Crystal, System, experiment, Functional, V/N [Å³/atom]
alpha-PbO, uniaxial strain ∥ [100]: +2%, "unstrained PbO (P4/nmm): volume 19.68 Å³/atom (77 K, diffraction)", DFT-LDA, 19.0